Computed values

Compound  Symmetry  Theory  Remark  Volume per atom [Å³/atom]  experimental value
MoIr6Ga  P4/mmm  r2SCAN+D3(BJ)  -  14.1  -
RuCoNi2Al4  Pmm2  PET-OMat-S (machine-learned potential)  -  12.4  -
Sc2Fe3Al  P63/mmc  PET-OMat-S (machine-learned potential)  -  14.8  -
Rh2AgZn3  Cmmm  PBEsol  -  13.7  -
PdAu2  R-3m  PET-OMat-S (machine-learned potential)  -  17.0  -
AlGa3Te10  Cm  rev-vdW-DF2  -  32.2  -
Sc2CoRuC4  P-4m2  HISS  -  10.6  -
ZnMoN2  P63mc  r2SCAN+SOC  -  10.5  -
Pt2OCl2  I4_1/amd  HSE06  -  20.9  -
L12 Pt3Sn  Pm-3m  r2SCAN  -  16.4  volume = 16.00 Å³/atom (diffraction)
Pb2BiI  R-3m  r2SCAN  -  37.7  -
GeO2  Pnma  r2SCAN  doubtful: it relaxed to a cell whose proportions differ from the given one's by over 8%  12.0  GeO2 (P42/mnm): volume = 9.20 Å³/atom (diffraction)
La4Pt6ZnHgSn8  I-42m  PBEsol  -  22.6  -
VSi2 (vanadium disilicide)  Fddd  PBEsol  -  14.1  VSi2 (P6422): volume = 12.82 Å³/atom (diffraction)
Zr8CN2  C2/m  PET-OMAD-S (machine-learned potential)  -  17.4  -
CsTeSe3  P21/c  HSE06  -  36.2  -